{"formula": "Ag2 Cu1 N1 Te4", "sg": "I-42m, No. 121", "xc": "HSE", "theoretical electronic band gap [eV]": 0.0}
{"formula": "Cd3 Hg2 Te5", "sg": "Imm2, No. 44", "xc": "HSE12", "theoretical electronic band gap [eV]": 1.0}
{"formula": "CHF3", "sg": "P63, No. 173", "case": "under 8 GPa pressure", "xc": "TASK", "theoretical electronic band gap [eV]": 13.2}
{"formula": "Hf1 S2 Se4 Ta2", "sg": "P3m1, No. 156", "case": "under biaxial strain of +4.5% in the (0001) plane, other dimensions fixed", "xc": "HSE06+D3(BJ)", "theoretical electronic band gap [eV]": 0.0}
{"formula": "Cs3 O2 Rb1", "sg": "P-4m2, No. 115", "xc": "B3PW91", "theoretical electronic band gap [eV]": 3.1}
{"formula": "Be1 Cd2 Te3", "sg": "Cmc21, No. 36", "xc": "DD-r2SCANH", "theoretical electronic band gap [eV]": 2.5}
{"formula": "Bi1 In4", "sg": "P-3m1, No. 164", "xc": "r2SCAN+D3(BJ)", "theoretical electronic band gap [eV]": 0.0}
{"formula": "zinc disulfate (ZnS2O7)", "sg": "P-1, No. 2", "xc": "r²SCAN", "theoretical electronic band gap [eV]": 5.5}
{"formula": "Mg1 O3 Zn2", "sg": "P-3m1, No. 164", "case": "-0.8% isotropic strain within the (0001) plane", "xc": "DD-r2SCANH", "theoretical electronic band gap [eV]": 4.3, "expt.": "Mg1 O3 Zn2 (alloy, P63mc): band gap 3.99 eV (film, optical transmission)"}
{"formula": "La2TaN3O", "sg": "Immm", "xc": "HISS", "theoretical electronic band gap [eV]": 1.8}
{"formula": "Pt7Al", "sg": "Fm-3m", "case": "+2% uniaxial strain along [111]", "xc": "r2SCAN+SOC", "theoretical electronic band gap [eV]": 0.0}
{"formula": "B2 NiMn", "xc": "PBEsol+DMFT", "theoretical electronic band gap [eV]": 0.0, "expt.": "NiMn (L1_0, P4/mmm): band gap 0 eV (a metal, no gap)"}